{"compound": "ruthenium monosilicide", "space_group": "P4/nmm", "method": "rSCAN", "calculated band gap E_g [eV]": 0.00, "experiment": "RuSi (P213): band gap 0.26 eV (electrical transport)"}